## Sr3CaZrO6 [R-3c]
an estimate of Ce³⁺'s light (PBEsol ΔSCF and a learned potential's force constants, scaled to measurement) results
estimated Ce³⁺ 5d→4f emission energy: 1.73 eV

## tetragonal TiLaN$_2$ [P4/nmm], (103) surface
r2SCAN results
electron work function: 2.95 eV